Computed values

Experiment gives CaSnO3 (perovskite type, Pnma) a density of 5.572 g/cm³ (X-ray cell volume).
Q: What does r2SCAN give for CaSnO3 (calcium metastannate) [R-3c, rhombohedral]?
A: The ρ_calc is 5.48 g/cm³.

Q: What does r2SCAN give for NaVIO6 [P312]?
A: The occupation n_3d per V atom is 2.9, the vanadium 3d band centre (filled states only, valence band top at zero) is -3.70 eV, the occupation n_5p per I atom is 1.4, the iodine 5p band centre (filled states only, valence band top at zero) is -7.71 eV, the occupation n_2p per O atom is 4.8 and the oxygen 2p band centre (filled states only, valence band top at zero) is -3.95 eV.

Task: estimate the r2SCAN result for AlBiSbO6 [P-31c, trigonal].
Answer: volume-specific absorption cross-section σ_abs/V of a small sphere in H₂O (400–700 nm) 14 μm²/μm³ and volume-specific absorption cross-section σ_abs/V of a small sphere in H₂O (700–1350 nm) 12 μm²/μm³

Task: estimate the r2SCAN result for Cu3Ni5 [Cmmm, orthorhombic].
Answer: ρλ product along the least favorable axis 8.54 ×10⁻¹⁶ Ω m² and charge-current spin polarization P_j 55 %

Task: estimate the r2SCAN result for URhSn [P-62m].
Answer: occupation n_6d per U atom 2.6, centroid of the occupied U 6d PDOS (E_F = 0) -2.82 eV, occupation n_5f per U atom 3.0, centroid of the occupied U 5f PDOS (E_F = 0) -0.70 eV, occupation n_4d per Rh atom 8.3 and centroid of the occupied Rh 4d PDOS (E_F = 0) -2.87 eV

Q: What does r2SCAN give for SrAu5 [P6/mmm]?
A: The average Bader charge of Sr is 1.51 e and the average Bader charge of Au is -0.30 e.

Q: What does r²SCAN+rVV10 give for ordered W0.5Mo0.5S2 [Amm2, orthorhombic] (remark: elastically unstable)?
A: The stiffness matrix element C44 is -7.9 GPa, the stiffness matrix element C55 is 90.9 GPa and the stiffness matrix element C66 is 24.5 GPa.

Q: What does r2SCAN give for FeCsIO6 [P312, trigonal]?
A: The m_e* (∥ ab) is 3.2 mₑ.

Q: What does r2SCAN give for NiPd4 [R-3m]?
A: The average Bader charge of Ni is 0.34 e and the average Bader charge of Pd is -0.09 e.

Task: estimate the r2SCAN result for ScYSb [P4/nmm, tetragonal].
Answer: shear modulus G 46.9 GPa, Young's modulus 116 GPa, Poisson ratio (ν) 0.24, ρ_calc 5.51 g/cm³, incompressibility K 73.4 GPa and A_U 0.32

Q: What does r²SCAN+rVV10 give for C12H12Cl4Cu2N6 [C2/c, monoclinic]?
A: The K/G is 1.89, the v_l is 3.57 km s⁻¹, the speed of sound (transverse waves) is 1.99 km s⁻¹, the average speed of sound is 2.21 km s⁻¹, the Debye temperature is 293 K and the κ_L,min is 0.83 W/m-K.

Q: What does r²SCAN+rVV10 give for C9H9FN2O [P-1, triclinic]?
A: The stiffness matrix element C24 is 20.6 GPa, the stiffness matrix element C25 is 4.2 GPa, the stiffness matrix element C26 is 4.6 GPa, the stiffness matrix element C34 is 1.7 GPa, the stiffness matrix element C35 is 1.0 GPa and the stiffness matrix element C36 is 2.2 GPa.

Task: estimate the r2SCAN result for Ag2PdLa8 [C2/m, monoclinic].
Answer: occupation n_5d per La atom 2.3, centroid of the occupied La 5d PDOS (E_F = 0) -1.19 eV, occupation n_4f per La atom 0.1, centroid of the occupied La 4f PDOS (E_F = 0) -1.04 eV, occupation n_4d per Pd atom 9.2 and centroid of the occupied Pd 4d PDOS (E_F = 0) -3.35 eV

Q: What does r2SCAN give for HgPd6Th [P4/mmm, tetragonal]?
A: The ħω_p is 3.96 eV, the rms Fermi velocity ⟨v_F²⟩^(1/2) is 5.35 ×10⁵ m/s, the ρ_0λ product is 18.3 ×10⁻¹⁶ Ω m², the minimum plasma frequency is 3.22 eV, the maximum plasma energy ħω_p is 4.28 eV and the product of resistivity and electron mean free path along the most favourable axis is 15.2 ×10⁻¹⁶ Ω m².

Experiment gives YInO3 (P63cm) a band gap of 3.8 eV (powder, diffuse reflectance edge).
Q: What does r²SCAN + spin-orbit coupling give for YInO3 (yttrium indate) [R-3c, rhombohedral]?
A: The r2SCAN band gap with spin-orbit coupling is 3.46 eV.

Task: estimate the r²SCAN+rVV10 result for Bi2Y6SbSe3 [C2/m, monoclinic].
Answer: real part ε_1 of the complex permittivity for 633 nm light 5.4 and dielectric loss factor ε″ at 633 nm wavelength 6.6